Simulation summary

When CaMnHf2Se6 (I41/amd) is calculated with r2SCAN, the volume is 26.6 Å³/atom.
We ran r2SCAN on Ga3C (P-1) and found that its density is 5.42 g/cm³, its energy above competing phases is 42 meV/atom, its cohesive energy is 3.99 eV/atom and its states at Fermi level is 0.17 per eV per atom.
As measured, SrTe (Fm-3m) has a density of 4.83 g/cm³ (rock-salt) and a cohesive energy of 660 kJ/mol (heats of formation). When B1 SrTe is calculated with r2SCAN, the density is 4.74 g/cm³, the energy above competing phases is -338 meV/atom and the cohesive energy is 4.07 eV/atom.
We ran r²SCAN+U+rVV10 on CoSbO3 (P21/c) and found that its theoretical band gap is 2.76 eV.
Measurements on La2MoO6 (I-42m) find a volume of 14.85 Å³/atom (diffraction). We ran r2SCAN on La2MoO6 (I-42m) and found that its volume is 16.6 Å³/atom.
When Na3Mg2Mo3O8 (I213) is calculated with r²SCAN+U, the volume is 11.0 Å³/atom.
In the lab, AlPO4 (phase not stated) shows a formation enthalpy of -1733.8 kJ/mol (single crystal, 298 K). We ran r2SCAN on AlPO4 (I-43m) and found that its formation energy is -2.83 eV/atom.
When MnFeN2 (P-4m2) is calculated with r2SCAN, the theoretical band gap is 0.00 eV.
When Na4Fe2RuOsO12 (P-1) is calculated with r²SCAN+U, the largest atomic moment is 3.90 μB, the magnetisation is 0.43 T, the size of the spin polarisation at Fermi level is 100 % and the lead of parallel spins over the best other order is 26 meV per magnetic atom.
We ran PBEsol on ZrTiMn4 (F-43m) and found that its formation energy is -0.20 eV/atom.
We ran r2SCAN on TiV2Si (F-43m) and found that its volume is 13.9 Å³/atom.
We ran r²SCAN+rVV10 on MgCr2ZrTe5 (Cm) and found that its density is 6.06 g/cm³, its energy above competing phases is 30 meV/atom, its cohesive energy is 3.82 eV/atom and its states at Fermi level is 0.32 per eV per atom.
When Fe4CoB3 (Fmm2) is calculated with r2SCAN, the volume is 8.9 Å³/atom.
We ran r2SCAN on Zr2Cr4Si5 (Ibam) and found that its formation energy is -0.48 eV/atom.
We ran r2SCAN on Zn3BN3 (P21/c) and found that its volume is 10.7 Å³/atom.
When BaRuF5 (P212121) is calculated with r²SCAN+U, the volume is 14.3 Å³/atom.
When PdZrF8 (Pca21) is calculated with r²SCAN+rVV10, the theoretical least direct gap is 1.42 eV.
We ran r2SCAN on BaVC (P42/mmc) and found that its volume is 24.0 Å³/atom.
We ran r2SCAN on TiIn2Ge (P4/nmm) and found that its net magnetic moment is 0.00 μB/atom.
When the LuCr2Ga4 (101) surface (I4/mmm) is calculated with PBEsol, the surface energy is 1.41 J/m2.
We ran HSE06 on RaZrO3 (Pm-3m) and found that its theoretical least direct gap is 4.84 eV.
When ZnBe2S3 (Cc) is calculated with r²SCAN+rVV10, the net magnetic moment is 0.00 μB/atom.
When double perovskite Sr2TmRuO6 is calculated with r2SCAN, the shear modulus is 78 GPa and the Young's modulus is 201 GPa.
Measurements on Mg2TiO4 (Fd-3m) find a formation enthalpy of -2165 kJ/mol, or -3.2056 eV/atom (298 K). We ran r2SCAN on normal spinel Mg2TiO4 (spin polarisation off) and found that its formation energy is -3.16 eV/atom.